Calculated properties

zinc blende ZnO (110) (6.4 Å film) was studied in HSE06@PBE, where its electron affinity equals 4.5 eV. In the lab, ZnO (P63mc) shows an electron affinity of 4.5 eV.
Within TPSS, the (0001) surface plane of akimotoite (MgSiO3) in R-3, no. 148 (4.6 Å film) is found to have an ionization energy of 4.5 eV.
AlIn3Ga2Se4S2 in Cm, no. 8 was studied in PET-OMat-S+D3(BJ) (machine-learned potential), where its bulk modulus equals 28 GPa.
CaMg7O2F12 in Pm, no. 6 was studied in DFT-PBEsol, where its formation energy equals -3.4 eV per atom.
Within DFT-PBE, an In dopant on an Al site in ScAlO3 in R32, no. 155 (1 in 8) is found to have a substitution energy of 3.8 eV.
Within DFT-PBEsol, CaCu5-type SrCu5 is found to have a density of states within about 0.4 eV of the Fermi level of 0.417 states/eV per atom.
A 2D sheet of 3R-InSe (1 layer) was studied in PBE+D3(BJ), where its formation energy equals -0.4 eV per atom.
A 2D sheet of SnCuO2 in P4mm, no. 99 (3 layers) was studied in LDA (VWN) (remark: doubtful: the k-mesh, or the interpolation on it, may be too coarse), where its density of states within about 0.2 eV of the Fermi level equals 0.395 states/eV per atom.
Within SevenNet-0 (machine-learned potential), the (010) surface of FeCoB2 in Amm2 (4.3 Å film) is found to have a surface energy of 2.6 J/m².
Within DFT-PBE, the (110) surface plane of stishovite (SiO2) in P42/mnm, no. 136 (14.8 Å film) is found to have an ionization energy of 7.9 eV. In experiments on SiO2 (amorphous), the ionisation energy is 9.4 eV.
chalcopyrite CuInTe2 (110) (4.4 Å film) was studied in DFT (LDA), where its calculated smallest direct gap equals 1.133 eV. In experiments on bulk CuInTe2 (I-42d), the band gap is 1.06 eV.
ScCoSn in Fmmm, no. 69 was studied in DFT-PBE, where its lattice constant a equals 5.489 Å, its lattice constant b equals 8.630 Å, its lattice constant c equals 9.129 Å, its density equals 6.838 g/cm³, its mean distance to the nearest neighbour equals 2.687 Å and its mean distance from Sn to its 4 nearest neighbours equals 2.667 Å.
Within DFT-PBEsol, RbAuS (100) in Cmcm, no. 63 (13.2 Å film) is found to have a mean distance to the nearest neighbour of 2.636 Å, a distance between the film's outermost nuclei of 9.997 Å and a shortest distance between two atoms of 2.302 Å.
Within DFT-PBEsol, the (110) surface of ScInN2 in P4/mmm (6.8 Å film) is found to have a mean distance to the nearest neighbour of 2.225 Å, a distance between the film's outermost nuclei of 4.620 Å and a shortest distance between two atoms of 2.169 Å.
ordered Mg0.5Zn0.5O (100) in Pmn21, no. 31 (4.9 Å film) was studied in DFT-PBE (remark: doubtful: it includes the strain energy of another functional's geometry), where its surface energy equals 1.3 J/m².
C15 HfFe2 in Fd-3m was studied in DFT-PBE, where its density of states within about 0.4 eV of the Fermi level equals 0.791 states/eV per atom, its spin polarisation near the Fermi level equals -6.17 % and its largest spin moment on one atom equals 1.902 μB.
ordered Ta0.5Nb0.5Se4 (110) in P422, no. 89 (16.7 Å film) was studied in DFT-PBEsol, where its surface energy equals 0.2 J/m².
W2HfTiO8 in Pmmm was studied in DFT-PBE, where its volume equals 12 Å³ per atom.
Within DFT-PBE, fluorite-type LuH2 (111) in Fm-3m, no. 225 (8.7 Å film) is found to have a calculated band gap of 0.0 eV. In experiments on bulk LuH2 (cubic fluorite, Fm-3m), the band gap is 0 eV (metallic, no gap).
LuF3 (0001) in P-3c1, no. 165 (6.8 Å film) was studied in DFT-PBE, where its mean distance to the nearest neighbour equals 2.269 Å, its distance between the film's outermost nuclei equals 5.780 Å and its shortest distance between two atoms equals 2.218 Å.
Within DFT-PBE, MoP in P3m1, no. 156 (under -0.8% of biaxial strain in the (0001) plane) is found to have a density of states within about 0.4 eV of the Fermi level of 0.393 states/eV per atom.
ordered In0.5Ga0.5P0.25Sb0.75 in Amm2, no. 38 was studied in vdW-DF-cx, where its formation energy equals -0.1 eV per atom.
Within DFT-r2SCAN, PbCdSeTe (11-20) in R3m, no. 160 (8.5 Å film) is found to have an ionization energy of 5.1 eV.
Within DFT-PBE, scheelite-type HfGeO4 (001) (7.8 Å film) is found to have a surface energy of 1.0 J/m².